Simulation summary

r2SCAN gives hexagonal Ni-Sn-Bi compound Ni<sub>2</sub>SnBi (space group P-6m2) (3 + 3 superlattice) a DOS near E<sub>F</sub> (about ±0.4 eV) of 0.528 states/eV per atom.

r²SCANh predicts that tausonite (strontium titanium trioxide) has a calculated bandgap of 2.98 eV. Experimentally, it has a band gap of 3.2 eV (powder, photoelectrochemical photocurrent spectrum).

PBE gives monoclinic Ti-Co-Ni-Cu compound Ti<sub>4</sub>CoNiCu<sub>2</sub> (space group P2<sub>1</sub>/m) (2 + 2 superlattice) a magnetic moment of 0.14 μ_B/atom.

r2SCAN predicts that hexagonal TiMoSiGe (space group P-6m2) (2 + 2 superlattice) has a formation enthalpy of -0.27 eV/atom.